γ-Li3BN2 by diffusion Monte Carlo on cohesion (with LDA's fixed nodes, against r²SCAN) => DMC correction to the cohesive energy -0.01 eV per atom
Sr5Br8Cl2 (P4/n) by HSE06 => calculated direct band gap 5.71 eV
rhombohedral CrTi3S6 (R-3, no. 148) by r2SCAN => net magnetic moment μ 0.0 μB/atom; vs experiment: CrTi3S6 (phase not stated): saturation moment per atom = 0.073 μB (saturation moment, per intercalated metal atom)
monoclinic Zr2CoGe2 (C2/m, no. 12), (001) face by r2SCAN => γ_surf 1.8 J m-2
olivine LiMnAsO4 by r²SCAN+U => net magnetic moment μ 0.0 μB/atom
rhombohedral CaNi3 (R-3m, no. 166) by r2SCAN => ρ 6.33 g/cm³, decomposition energy ΔEd (compound minus competing phases) -4 meV per atom, cohesive energy Ec 4.13 eV per atom, Fermi-level density of states 0.69 per eV per atom
rhombohedral NaSr3RuO6 (R-3c, no. 167), (01-12) face by r2SCAN => γ_surf 1.1 J m-2
monoclinic TaNi2Te3 (P21/m, no. 11) by r²SCAN+rVV10 => bulk modulus 38 GPa
tetragonal Al2SiSe (I-42d, no. 122) by r2SCAN => ρ 2.85 g/cm³, decomposition energy ΔEd (compound minus competing phases) 71 meV per atom, cohesive energy Ec 3.96 eV per atom
Mn3Fe2 (R-3m) by r2SCAN => V/N 14 A^3/atom
monoclinic Ca2AgGe2 (C2/m, no. 12) by r2SCAN => bulk modulus 57 GPa
orthorhombic GdFeAl4 (Pmma, no. 51) by r2SCAN => V/N 17 A^3/atom
half-Heusler MnNiSb (F-43m, no. 216) by r2SCAN => V/N 17 A^3/atom; vs experiment: volume = 17.35 Å³/atom (diffraction)
tetragonal HgBeTe2 (I-42d, no. 122) by HSE06, with r²SCAN's spin-orbit correction => calculated energy gap of the cell's light-absorbing material 1.61 eV
NaMnO4 (P21/c) by r²SCAN+rVV10 => bulk modulus 28 GPa
vuagnatite (CaAlSiO4(OH)) by r2SCAN => ρ 3.43 g/cm³, decomposition energy ΔEd (compound minus competing phases) -1 meV per atom, cohesive energy Ec 5.93 eV per atom; vs experiment: density = 3.42 g/cm³ (vuagnatite, calculated from X-ray cell)
cubic TmCrF6 (Fm-3m, no. 225) by r²SCAN+U => modulus of rigidity (G) 45 GPa, Young's modulus (Y) 118 GPa
trigonal AlSiCN (P3m1, no. 156), (10-11) face by r2SCAN (remark: may be polar) => γ_surf 3.3 J m-2
trigonal Sr2SeCl2 (P-3m1, no. 164), (0001) face by r2SCAN => γ_surf 0.1 J m-2
tetragonal CuGaSnS4 (I-4, no. 82) by r2SCAN => calculated E_gap 1.3 eV
tetragonal MgGa (I41/a, no. 88), (210) face by PBEsol => work function φ 3.8 eV
orthorhombic ZrNiZn4 (Cmcm, no. 63), (010) face, ISPIN = 1 by r2SCAN => work function φ 4.3 eV
monoclinic B4C (Cm, no. 8) by a learned potential, harmonic, on a structure that the potential relaxed and DFT didn't => wavenumber of the lowest-lying q = 0 optical phonon computed with an ML potential (negative for an unstable mode) 402 cm-1, highest zone-centre mode wavenumber from an ML force field neglecting LO/TO splitting 1610 cm-1, MLIP-predicted frequency of the softest cell-doubling mode (negative for an unstable mode) 257 cm-1, wavenumber of the largest imaginary mode from a machine-learned force field (written as negative, 0 if absent) 0 cm-1, phonon ω_max (MLIP) 1637 cm-1, average vibrational frequency calculated with a machine-learned force field 758 cm-1; vs experiment: B4C (alloy, R-3m): highest zone-centre phonon = 1590 cm⁻¹ (infrared spectroscopy)
orthorhombic SrSiN2 (Cmce, no. 64) by HSE06 => calculated E_gap 3.8 eV; vs experiment: SrSiN2 (P21/c): band gap = 4.2 eV (powder, diffuse reflectance)
walstromite (BaCa2Si3O9) by r²SCAN+rVV10 => ρ 3.76 g/cm³, decomposition energy ΔEd (compound minus competing phases) -18 meV per atom, cohesive energy Ec 6.44 eV per atom; vs experiment: density = 3.67 g/cm³ (walstromite)
orthorhombic NaTeF5 (Pnma, no. 62) by the RPA on formation and cohesion (on r²SCAN's orbitals) => RPA cohesive energy 3.41 eV per atom, RPA formation energy -2.43 eV per atom
Ga2S3 (Imm2) by r²SCAN+rVV10 => net magnetic moment μ 0.0 μB/atom
rhombohedral CaCrF6 (R-3, no. 148) by derived from the RPA on the spins' coupling (on r²SCAN+U's orbitals) (remark: too small to rank the orders) => energy gain of the best antiparallel spin arrangement over parallel alignment in the random phase approximation 0.0 meV per magnetic atom
MnCo3 (Pmmn) by r2SCAN => V/N 12 A^3/atom
tetragonal ErNbSi (I4/mmm, no. 139) by r2SCAN => bulk modulus 112 GPa
NdNi2Bi2 (P4/nmm), (201) surface, no spin by r2SCAN => work function φ 3.6 eV
triclinic CaHPO4 (P1, no. 1), (001) face by r2SCAN => γ_surf 0.5 J m-2